Simulation summary

According to vdW-DF-cx, tetragonal La₂SbO₂ (101) (I4/mmm) (film 3.8 angstroms in thickness) has a calculated VBM–CBM gap of 0.00 eV. Experimentally, La2SbO2 (anti-ThCr2Si2 type tetragonal, I4/mmm) has a band gap of 0.17 eV (film, optical absorption). At the r2SCAN+D3(BJ) level, a P_B center in rhombohedral La₂Pd₆B (R-3m) (1 in every 4 substituted) shows a substitution energy of -1.34 eV. According to TASK, a (11-20) slab of rhombohedral cadmium(II) sulfide (CdS) (R3m) (film 4.1 angstroms in thickness) has an ionization potential (IP) of 6.34 eV. In the lab, CdS (P63mc) shows an ionisation energy of 7.21 eV. According to vdW-DF-cx, a Ni_Si center in Cr3Si-type trimolybdenum silicide (1 in every 8 substituted) (remark: doubtful: it includes the strain energy of another functional's geometry) has a substitution energy of 1.13 eV.